DFT-LDA run on InGaAlAs3 (P3m1) finished: volume = 24.0 Å³/atom
PET-OMat-S (machine-learned potential) run on CsGaAsH (P3m1) finished: volume = 25.7 Å³/atom
r2SCAN+rVV10 run on hexagonal titanium diboride finished: volume = 8.5 Å³/atom [measured: volume = 8.55 Å³/atom (diffraction)]
MACE-MPA-0 (machine-learned potential) run on Ti4RuCu3 (P4mm) finished: volume = 14.6 Å³/atom
optB86b-vdW run on AgAu4Sn (F-43m) finished: volume = 19.7 Å³/atom
GGA-PBEsol run on CsAu3Se2 (P-3m1) finished: volume = 29.6 Å³/atom [measured: volume = 29.64 Å³/atom (diffraction)]
HSE run on MoAlB4 (P6/mmm), -1.6% [1-100] uniaxial strain finished: volume = 8.5 Å³/atom
PET-OMat-S (machine-learned potential) run on Ba2Au (Amm2) finished: volume = 45.7 Å³/atom
r²SCAN run on Hf2Mn (I4/mmm) finished: volume = 17.8 Å³/atom
HSE run on ordered Cd0.2Zn0.8Se0.8Te0.2 (R3m), 1 GPa finished: volume = 24.9 Å³/atom
AM05 run on MgAuAs (P6_3mc) finished: volume = 19.1 Å³/atom
r²SCAN run on RbCa2TaO5 (Immm) finished: volume = 14.7 Å³/atom
HSE run on Ru2AlSi (Fm-3m), +0.5% [110] uniaxial strain finished: volume = 12.5 Å³/atom
PET-OMAD-S (machine-learned potential) run on Zr3Se2S (R32) finished: volume = 18.7 Å³/atom
GGA-PBEsol run on Na3TaS2Se2 (Fmm2) finished: volume = 23.9 Å³/atom
rev-vdW-DF2 run on CdSn2As2 (R-3m) finished: volume = 24.9 Å³/atom